Simulation summary

Formula  Space group  Theory  Result  observed
Cs3PtO4  I4/mmm, No. 139  r2SCAN+rVV10  maximum local magnetic moment 0.84 Bohr magnetons; magnetization 0.00 T; energy of the lowest non-ferromagnetic order relative to the ferromagnetic state -15 meV per magnetic atom  -
SrCaSn  Pnma, No. 62  r2SCAN meta-GGA  cell volume per atom 35.0 A^3/atom  volume = 35.12 Å³/atom (diffraction)